DFT results

Task: estimate the r2SCAN result for LiGeBiS3 in P3m1.
Answer: calculated energy band gap 1.36 eV

Measurements on InSe (P63/mmc) find a band gap of 1.27 eV (300 K, optical absorption).
Task: estimate the evGW0@PBEsol result for beta-InSe.
Answer: calculated energy band gap 1.27 eV

Q: What does HSE06 give for Ga2MgTe4 in I422 (at 2 GPa)?
A: The calculated energy band gap is 0.19 eV.

Q: What does SOGGA give for SnHfS4 in P2/m (on the lattice of SnPtS4)?
A: The calculated energy band gap is 0.00 eV.

Task: estimate the LDA result for Mn2Mg2S3Te in Cm (spins parallel).
Answer: calculated energy band gap 0.00 eV

Q: What does r2SCAN+D4 give for Bi2UO6 in P-3m1 (+1.5% biaxial strain in the (0001) plane)?
A: The calculated energy band gap is 1.62 eV.

Q: What does MGGAC give for Ga2AuRh4Fe in P4/mmm?
A: The calculated energy band gap is 0.00 eV.

Task: estimate the HSE06+D3 result for C14H4S12 in P21 (-2.4% uniaxial strain along [100], other dimensions held) (remark: doubtful: the k-points may have missed a band edge, or a crossing of bands).
Answer: calculated energy band gap 2.16 eV